Calculated properties

HfMn₄In (F4̄3m, No. 216); r2SCAN; mean density of states in a window of roughly ±0.4 eV centred on EF: 0.605 states/eV per atom; degree of spin polarisation around EF: -5.10 %; maximum atom-resolved spin moment: 3.638 μ_B
BaPdCuGa2 (P4/nmm), (110) surface, 8.7 Å film; HSE06; work function Φ: 3.06 eV
SnSeTe (C2/m, No. 12), (100) surface plane, 11.6 Å thick film; rMGGAC (remark: doubtful: the cell's symmetry or starting geometry may have kept it from a lower structure); mean density of states in a window of roughly ±0.2 eV centred on EF: 0.374 states/eV per atom
LaCuS₂ (P3m1, No. 156), (112̄0) surface plane, 6.1 Å thick film; TASK; conduction band minimum below the vacuum level: 1.80 eV
Cr₂O₃, (010) surface slab, ~8 Å thick, outermost Cr replaced by Mn; r2SCAN; mean density of states in a window of roughly ±0.2 eV centred on EF: 0.202 states/eV per atom; degree of spin polarisation around EF: 100 %; maximum atom-resolved spin moment: 3.850 μ_B
FeCo₄, (0001) surface slab, parent-cubic {111} orientation, thickness of about 8 Å, with replacement of the outermost cobalt by platinum; LDA; theoretical bandgap energy: 0.00 eV
SiO₂ (P6₃22, No. 182), substitutional beryllium impurity at the silicon site, 1-in-12 replacement; MVS; net μ_spin per cell: 2.005 μ_B
angelellite (Fe4As2O11) (P-1); r2SCAN (remark: not the ground state); a: 5.062 Å; lattice parameter b: 6.514 Å; c-axis lattice parameter: 6.618 Å [experimental value: a = 6.461, b = 6.594, c = 5.036 Å (X-ray diffraction, on the paper's own axes)]